With HSE06@PBE, we obtain for ordered GaSe0.5S0.5 (R3m) a calculated smallest direct gap of 1.829 eV.
Calculations on AgCu3O2 (R-3m) with MACE-MPA-0 (machine-learned potential) yield a bulk modulus of 72 GPa.
With DFT (PBE), we obtain for an ordered Sc0.75Al0.25N(010) slab (C2/m) (6.2 Å film) a surface energy of 2.35 J/m2.
With LAK, we obtain for BaSr2Sn3O9 (P-3m1) (remark: doubtful: it includes the strain energy of another functional's geometry) an energy of mixing from BaSnO3 and SrSnO3 in the Pm-3m structure of 2.121 meV/atom.
With DFT-LDA, we obtain for Ca replacing Y (Ca_Y) in tetragonal YC2 (I4/mmm) (1 in 8) (remark: doubtful: it includes the strain energy of another functional's geometry) a substitution energy of 0.99 eV.
Calculations on InSc2BN4 (Cm) with HSEsol yield a calculated band gap of 1.87 eV.
With DFT (PBEsol), we obtain for V (Im-3m) a density of states within about 0.4 eV of the Fermi level of 1.574 states/eV per atom, a Drude plasma energy (mean over directions) of 8.431 eV and a resistivity times mean free path, ρλ (mean over directions) of 3.364 10⁻¹⁶ Ω m². In experiments on V (Im-3m), the plasma energy is 4.9 eV (295 K, Drude fit).
Calculations on a sheet of Bi3SbTe6 (Cm) (2 layers) with HSE06 hybrid DFT yield an electron affinity of 4.30 eV.
With DFT (PBE), we obtain for the (100) surface of Sr2HfSnO6 (I4/m) (11.5 Å film) a surface energy of 1.12 J/m2.
Calculations on VMoNi4 (C2/m) with PET-OMat-S (machine-learned potential) (remark: without LO-TO splitting) yield a highest zone-center phonon frequency of 284 cm-1.
With DFT-LDA, we obtain for the (110) surface of zinc-blende InSb (F-43m) (4.6 Å film) an electron affinity of 3.96 eV. When it is measured, the electron affinity is 4.59 eV (single crystal, (110) face, photoelectric threshold minus gap).
Calculations on the (100) surface of ZrO2 (P42/nmc) (3.6 Å film) with PW91 yield a calculated band gap of 3.53 eV. In experiments on bulk ZrO2 (tetragonal, P42/nmc), the band gap is 5.8 eV.
Calculations on a rutile-type SiO2(001) slab (4.0 Å film) with HSE06@PBE yield an ionization energy of 8.41 eV. Measurements on SiO2 (amorphous) find an ionisation energy of 9.4 eV.
With r2SCAN meta-GGA, we obtain for a neutral P vacancy (5-fold site) in CuP2 (P21/c) (24-atom cell) a mean outward shift of the defect site's first shell of neighbours of -0.083 Å and a largest shift of a host atom of 1.216 Å.
Calculations on Sn replacing Sb (Sn_Sb) (next to 3 Ga and 1 In) in CuPt-ordered In0.5Ga0.5Sb (1 in 14) with DFT (PBE) (remark: doubtful) yield a density of states within about 0.4 eV of the Fermi level of 0.153 states/eV per atom.
Calculations on a nanosheet of Sb2SeTe2 with revPBE (remark: doubtful) yield an electron affinity of 4.46 eV.
Calculations on B replacing C (B_C) in Hf2InC MAX phase (25% B) with PW91 yield a density of states within about 0.4 eV of the Fermi level of 0.352 states/eV per atom.
Calculations on a neutral W-on-Mo antisite in WMoGe2Si2 (Amm2) (36-atom cell, from the pure elements) with DFT (PBE) yield a formation energy of 0.56 eV.
Calculations on an ordered Mg0.5Cd0.5S(11-20) slab (P3m1) (4.1 Å film) with DFT (PBE) yield a calculated smallest direct gap of 2.904 eV.
With PET-OMat-S+D3(BJ) (machine-learned potential), we obtain for a neutral Br interstitial in GaSBr (Pmmn) (24-atom cell, from the pure elements) a formation energy of 1.45 eV.
Calculations on CuCrS2 (R3m) with DFT (PBEsol) yield a largest spin moment on one atom of 2.598 μB. Experiment gives CuCrS2 (R3m) an ordered moment of 2.37 μB (for Cr, by neutron diffraction).
Calculations on Li replacing Pd (Li_Pd) in ThPd2Si2 (I4/mmm) (1 in 10) with DFT (PBEsol) yield a density of states within about 0.4 eV of the Fermi level of 0.452 states/eV per atom.
With DFT (PBE), we obtain for a neutral O interstitial in CaF2 (Fm-3m) (24-atom cell) a calculated widest gap near the Fermi level of 3.442 eV and a calculated gap between filled and empty levels of 3.442 eV. Experimentally, undoped CaF2 (fluorite, Fm-3m) has a band gap of 12.0 eV.
Calculations on La4Sn3 (I-43d) with MACE-MPA-0 (machine-learned potential) yield a bulk modulus of 37 GPa.
With DFT (PBE), we obtain for a MnP-type NiSi(100) slab (Pnma) (5.1 Å film) a density of states within about 0.2 eV of the Fermi level of 0.771 states/eV per atom.
With DFT (PBEsol), we obtain for a TiTaRu4Al2(11-20) slab (R-3m) (4.3 Å film) (remark: doubtful) a density of states within about 0.2 eV of the Fermi level of 1.043 states/eV per atom.
With GFN1-xTB (tight binding), we obtain for In6P4SbAs (C222) a volume of 27.9 Å³/atom.
Calculations on a PbSb2O6-type CaSb2O6(11-20) slab (10.6 Å film) with PBEsol+D3(BJ) yield an ionization energy of 7.17 eV.
Calculations on a neutral N interstitial defect (N_i) in γ-Ta5Si3 (32-atom cell) with DFT (PBE) yield a density of states within about 0.4 eV of the Fermi level of 0.474 states/eV per atom.
With r2SCAN meta-GGA, we obtain for P replacing Si (P_Si) (site 2 of 2) in ordered Ge0.75Si0.25 (P3m1) (12.5% P) a lattice constant a of 3.968 Å, a lattice constant c of 12.94 Å, a mean distance from the doped site to its 4 nearest neighbours of 2.427 Å and a change in volume per atom of 0.233 %.
Calculations on a PtAuSn2(11-20) slab (P-3m1) (8.6 Å film) with DFT (PBEsol) yield a density of states within about 0.2 eV of the Fermi level of 0.621 states/eV per atom.
Calculations on a neutral As interstitial in Ga3Al4PAs6 (Cm) (42-atom cell) with DFT (PBEsol) yield a calculated widest gap near the Fermi level of 0.247 eV and a calculated gap between filled and empty levels of 0.000 eV.